{"compound": "InPdSr", "space_group": "P-6m2", "method": "BLYP", "volume [Å³ per atom]": 29.7}
{"compound": "SnCu2Br6", "space_group": "R-3", "method": "HSE06+D3", "volume [Å³ per atom]": 28.6}
{"compound": "delafossite AgAlO2", "space_group": "R-3m", "method": "PET-OMat-S+D3(BJ) (machine-learned potential)", "volume [Å³ per atom]": 11.1, "experimental value": "AgAlO2 (P63/mmc): volume = 11.09 Å³/atom (diffraction)"}
{"compound": "Al5AgTi4", "space_group": "P4/mmm", "method": "GGA-PBEsol", "volume [Å³ per atom]": 15.8}
{"compound": "Ag3Hg2In3Te8", "space_group": "P-4", "method": "SevenNet-l3i5 (machine-learned potential)", "volume [Å³ per atom]": 35.7}
{"compound": "Ga6P2As3Sb", "space_group": "P3m1", "method": "r²SCAN", "volume [Å³ per atom]": 22.9}
{"compound": "CdMn2SnO6", "space_group": "R3", "method": "B1WC", "volume [Å³ per atom]": 11.3}
{"compound": "PtF4", "space_group": "Fdd2", "method": "GGA-PBEsol", "volume [Å³ per atom]": 13.0, "experimental value": "volume = 12.71 Å³/atom (293 K, diffraction)"}
{"compound": "MgLaAg2Ga2", "space_group": "P-3m1", "method": "r²SCAN+D3(BJ)", "volume [Å³ per atom]": 20.7}
{"compound": "ScK2SbTe3S", "space_group": "Pm", "system": "-2.4% axial strain in the [001] direction", "method": "r²SCAN", "volume [Å³ per atom]": 31.7}
{"compound": "SnAg2MgSe4", "space_group": "I-42m", "system": "+0.5% equibiaxial strain in (100)", "method": "GGA-PBEsol", "volume [Å³ per atom]": 26.8}
{"compound": "CuCaF6", "space_group": "R-3", "method": "GGA-PBEsol", "volume [Å³ per atom]": 13.2}
{"compound": "ordered Mg0.25Zn0.75Se", "space_group": "R3m", "method": "vdW-DF-cx+U", "volume [Å³ per atom]": 23.2}
{"compound": "2-MnP4", "space_group": "P-1", "system": "+1% equibiaxial strain in (010)", "method": "HSE", "volume [Å³ per atom]": 14.5, "experimental value": "unstrained MnP4 (P-1): volume = 14.61 Å³/atom (diffraction)"}
{"compound": "paramontroseite VO2", "space_group": "Pnma", "system": "-2.4% biaxial strain in the (010) plane", "method": "GGA-PBEsol", "volume [Å³ per atom]": 10.0, "experimental value": "unstrained VO2 (Pnma): volume = 11.21 Å³/atom (diffraction)"}
{"compound": "Hg3BeS2Se2", "space_group": "Fmm2", "system": "-1% equibiaxial strain in (001)", "method": "SevenNet-0+D3(BJ) (machine-learned potential)", "volume [Å³ per atom]": 23.6}
{"compound": "Sr3InO", "space_group": "Pm-3m", "method": "DFT-LDA", "volume [Å³ per atom]": 26.0}
{"compound": "LaCN2Cl", "space_group": "P2_1/m", "method": "r²SCAN", "volume [Å³ per atom]": 16.1, "experimental value": "volume = 15.92 Å³/atom (diffraction)"}
{"compound": "Ta2ZnO6", "space_group": "P4_2/mnm", "system": "+1.5% axial strain in the [001] direction", "method": "GGA-PBEsol", "volume [Å³ per atom]": 11.5, "experimental value": "unstrained Ta2ZnO6 (Pbcn): volume = 11.32 Å³/atom (diffraction)"}
{"compound": "PtNO2F6", "space_group": "Cmmm", "system": "at 2 GPa", "method": "rVV10", "volume [Å³ per atom]": 12.1}
{"compound": "Al6Cu2RhPt3", "space_group": "I4mm", "system": "-2% equibiaxial strain in (001)", "method": "HSE", "volume [Å³ per atom]": 13.6}
{"compound": "Sn7Ge4Si", "space_group": "P3m1", "system": "+2.4% equibiaxial strain in (0001)", "method": "r²SCAN", "volume [Å³ per atom]": 30.8}
{"compound": "AlIrMoW", "space_group": "Pmmm", "method": "TM", "volume [Å³ per atom]": 14.8}
{"compound": "Ir2ZnGa", "space_group": "P4/mmm", "method": "HISS+SOC", "volume [Å³ per atom]": 13.5}